Ba2Ni5Ge4 [C2/m] | r2SCAN | theoretical band gap 0.00 eV
Na2MgTl6 [P63/mcm, no. 193] | r2SCAN | theoretical band gap 0.00 eV
HfNbSnB [P63mc, no. 186] | PBE | theoretical band gap 0.00 eV
NbTeBr3 [P2/c, no. 13] | r2SCAN+rVV10 | theoretical band gap 0.86 eV
tungsten disulfide [P21/m, no. 11] | PBE | theoretical band gap 0.00 eV; vs experiment: WS2 (2H, P63/mmc): band gap = 1.4 eV (bulk, indirect)
CaMg5As4 [P-3m1, no. 164] | HSE06 | theoretical band gap 1.66 eV
copper aluminum ditelluride [P-4m2, no. 115] | HSE06 | theoretical band gap 1.66 eV; vs experiment: CuAlTe2 (I-42d): band gap = 2.18 eV (single crystal, 80 K, absorption edge from transmission and reflection)
Hf7O8N4 [P1, no. 1] | HSE06 | theoretical band gap 4.57 eV
CsTlY2Te4 [P63/mmc, no. 194] | HSE06 | theoretical band gap 1.49 eV
aluminum vanadate [F-43m, no. 216] | HSE06 | theoretical band gap 4.95 eV
Cs2InIO6 [Fm-3m, no. 225] | HSE06 | theoretical band gap 0.00 eV
Ra2DyBiO6 [Fm-3m, no. 225] | HSE06 (remark: 4f levels left out) | theoretical band gap 3.72 eV